Er$_{2}$SiBr$_{2}$ (P-3m1, No. 164)
functional: HSE06+D3
remark: 4f levels left out
calculated band gap E$_{g}$: 0.2 eV

BaTe3 (P-421m)
functional: G0W0 with spin-orbit coupling
calculated band gap E$_{g}$: 1.6 eV

AlGa$_{2}$Te$_{3}$ (C2/m, No. 12)
functional: HSE06 hybrid DFT
calculated band gap E$_{g}$: 2.0 eV

LiTaO3 (Pnma)
functional: HSE06 hybrid DFT
calculated band gap E$_{g}$: 4.3 eV
experiment: LiTaO3 (R3c): band gap = 4.7 eV

BeCdGe2P4 (I-4)
functional: HSE06 hybrid DFT
calculated band gap E$_{g}$: 1.7 eV

Ag$_{2}$Ba$_{2}$Te$_{3}$ (C2/m, No. 12)
functional: HSE06 hybrid DFT
calculated band gap E$_{g}$: 2.0 eV

ScFeCo2 (R-3m)
functional: r2SCAN meta-GGA
calculated band gap E$_{g}$: 0.0 eV

SnBaS$_{2}$ (P2$_{1}$/c, No. 14)
functional: HSE06 hybrid DFT
calculated band gap E$_{g}$: 2.3 eV
experiment: band gap = 2.4 eV (monoclinic)

ZnLa$_{2}$BaS$_{5}$ (I4/mcm, No. 140)
functional: HSE06 hybrid DFT
calculated band gap E$_{g}$: 2.3 eV

GaSe$_{2}$ (P-1, No. 2)
functional: r²SCAN+D4
calculated band gap E$_{g}$: 0.7 eV

chalcopyrite MgSiAs$_{2}$
functional: r²SCAN+rVV10
calculated band gap E$_{g}$: 1.4 eV
experiment: band gap = 1.83 eV

ordered In$_{0.75}$Al$_{0.25}$P (P-43m, No. 215)
functional: an optimally tuned hybrid with spin-orbit coupling
calculated band gap E$_{g}$: 2.1 eV
experiment: In0.75Al0.25P (alloy, P63mc): band gap = 2.05 eV (nanostructure, 300 K, cathodoluminescence)